Computed values

| Compound | Symmetry | Case | Theory | Remark | Result | expt. |
|---|---|---|---|---|---|---|
| Fe₃PtNi₃ | R3m | -1.2% biaxial strain in the (0001) plane | DFT (PBE) | - | lattice constant a 2.573 Å; lattice constant c 44.15 Å; density 10.60 g/cm³; mean distance to the nearest neighbour 2.501 Å; shortest distance from Ni to its first shell of neighbours 2.480 Å; longest distance from Ni to its first shell of neighbours 2.722 Å | - |
| FePd (iron palladium) | P6₃/mmc | +1% biaxial strain in the (0001) plane | DFT (PBEsol) | - | density of states within about 0.2 eV of the Fermi level 0.798 states/eV per atom; mean Fermi velocity 3.618 10⁵ m/s; spin polarisation near the Fermi level -63.80 %; largest spin moment on one atom 2.872 μB; mean in-plane stress, positive in tension 3.501 GPa | unstrained FePd (CuAu type, P4/mmm): ordered moment = 2.9 μB (for Fe, ordered state) |
| cubic scandium nitride | - | - | DFT (LDA) | - | bulk modulus 221 GPa | bulk modulus = 221 GPa (powder, synchrotron XRD in a diamond anvil cell to 53.9 GPa) |
| HfZrSn₂Se₈ | - | atomically thin sheet, -1.2% uniaxial strain in its plane, at right angles to a shortest lattice vector | MACE-MPA-0 (machine-learned potential) | - | energy relative to the unstrained cell 0.939 meV/atom; uniaxial stress, positive in tension -0.581 N/m | - |
| rhombohedral BTO | R3m | - | BLYP | - | mean electron effective mass 2.30 electron masses | BaTiO3 (P4mm): electron mass = 6.5 m_e |
| Sb4S3Se3 | Pm | +1% uniaxial strain along [010] | DFT (LDA) | - | calculated band gap 0.8 eV | Sb4S3Se3 (alloy, Pnma): band gap = 1.33 eV (nanostructure, optical absorption) |
| BaPd₂Bi₂ | P4/mmm | - | PET-OMat-S (machine-learned potential) | without LO-TO splitting | highest zone-center phonon frequency 153 cm⁻¹ | - |
| MgP2O6 | P42/mnm | - | MACE-MPA-0 (machine-learned potential) | - | formation energy -2.1 eV per atom | - |